First-principles data

DFT-r2SCAN run on NaHf₂N₃ in P6₃/mmc finished: net spin moment = 0.00 μB per atom
r2SCAN+U run on K2NiF4-type Sr₂CrO₄ finished: computed Eg (direct) = 0.67 eV [measured: Sr2CrO4 (I4/mmm): band gap = 0.3 eV (film, in-plane optical conductivity)]
DFT-r2SCAN run on Sr₂Ta₂O₇ (strontium pyrotantalate) in Cmcm finished: modulus of rigidity (G) = 77 GPa, Young's modulus (Y) = 195 GPa
DFT-r2SCAN run on rutile niobium dioxide(110) surface in P4₂/mnm finished: surface energy per unit area = 1.10 J/m2
r2SCAN+U run on BaSrCoUO₆ in P4₂/n finished: bulk modulus B = 123 GPa
DFT-r2SCAN run on KIn₄(213) surface in I4/mmm finished: vacuum work function = 3.37 eV
DFT-HSE06 run on Ba₂Cu₂ThSe₅ in C2/m finished: mean atomic volume = 27.0 Å^3/atom
DFT-PBEsol run on BiMg₂ScO₆ in R3 finished: formation enthalpy = -2.32 eV atom⁻¹
DFT-r2SCAN run on Zr32N43 in Cm, interstitial H finished: Eb of one added H atom = 0.90 eV, partial atomic volume of a single added H atom = 0.6 Å3, change in total cell magnetisation on addition of one hydrogen atom = 0.00 μ_B
DFT-r2SCAN run on FeCo₈ in P3̄1m finished: bulk modulus B = 208 GPa
DFT-r2SCAN run on Lu2Sc4WN8 in Cm, (121) surface finished: surface energy per unit area = 2.02 J/m2
DFT-HSE06 run on K2TiO3 in Cmcm finished: computed energy band gap = 5.18 eV
DFT-r2SCAN run on Ag₄MgCd₈In₃Se₁₅I(111̄) surface in Pm finished: surface energy per unit area = 0.38 J/m2
r2SCAN+rVV10 run on CaBiSbO₆(0001) surface in P312 finished: ionization potential (semilocal DFT) = 6.14 eV, E_vac − E_CBM (semilocal DFT) = 3.97 eV
DFT-r2SCAN run on Ta₂₁Se₄S₃ in Cm finished: mean atomic volume = 18.8 Å^3/atom
DFT-r2SCAN run on Ba₂Sr₃NiCu₄ in Cmcm finished: density = 4.81 g cm⁻³, energy relative to competing phases = 69 meV per atom, E_coh = 2.96 eV atom⁻¹, density of states at the Fermi energy = 0.63 per eV per atom
DFT-r2SCAN run on CuGeAsSe in R3m finished: net spin moment = 0.00 μB per atom
DFT-r2SCAN run on Mo₃NiB₃ in Cmcm finished: computed energy band gap = 0.00 eV
band alignment in G0W0 (on r2SCAN's bands) run on CsPb₅ScO₁₂(101) surface in C2/m finished: E_vac − E_VBM (G0W0, lowest-energy surface) = 7.26 eV, EA (G0W0) = 5.17 eV
the study of adsorption in HSE06 (starting from r2SCAN's structures) run on VNi5 in P2/m, (001) surface finished: HSE06 adsorption energy of CO = -1.17 eV
HSEsol run on Mg5Cd24SiSe30 in C2 finished: computed energy band gap = 0.74 eV
r2SCAN+rVV10 run on RbReO₄ (rubidium perrhenate) in Pnma, (211) surface finished: surface energy per unit area = 0.25 J/m2
DFT-r2SCAN run on Ca₂Pd₇ZnP₃(116) surface in I4̄m2 finished: vacuum work function = 4.27 eV
DFT-r2SCAN run on ScCoGe in P4/nmm finished: density = 6.12 g cm⁻³, energy relative to competing phases = 39 meV per atom, E_coh = 4.86 eV atom⁻¹, density of states at the Fermi energy = 0.35 per eV per atom
DFT-r2SCAN run on FeNi₁₁Ga₂Al₂ in P4/mmm finished: mean atomic volume = 11.1 Å^3/atom
r2SCAN+rVV10 run on CuHgI3 in C2221 finished: net spin moment = 0.00 μB per atom
DFT-r2SCAN run on CeTh₃Fe₄Si₄(001) surface in P4mm finished: surface energy per unit area = 0.56 J/m2
r2SCAN+rVV10 run on La₅Bi₃(0001) surface in P6₃/mcm finished: surface energy per unit area = 0.87 J/m2
r2SCAN+D4 run on tetragonal bismuth oxyiodide in P4/nmm finished: net spin moment = 0.00 μB per atom
DFT-r2SCAN run on CaY₃Ge₃ in R3c finished: net spin moment = 0.00 μB per atom
DFT-r2SCAN run on Fe₄Ge₂B(110) surface in I4/mcm finished: vacuum work function = 4.80 eV
r2SCAN, from the Fermi surface run on TiTaAl₂ in Pmmn finished: average plasma frequency = 3.96 eV